Computed values

Al35CmN36 in P3m1 was studied in r2SCAN meta-GGA, where its volume equals 11 A^3/atom. Within r²SCAN+rVV10, ZrBa4Li3Si4 in P-42m is found to have a volume of 28 A^3/atom. Within r²SCAN+U+rVV10, Cu3CsO4 in P4/mmm is found to have a volume of 17 A^3/atom. Within r²SCAN+rVV10, Cs2SnI6 in Fm-3m is found to have a volume of 44 A^3/atom. Measurements on Cs2SnI6 (Fm-3m) find a volume of 43.67 Å³/atom (293 K, diffraction).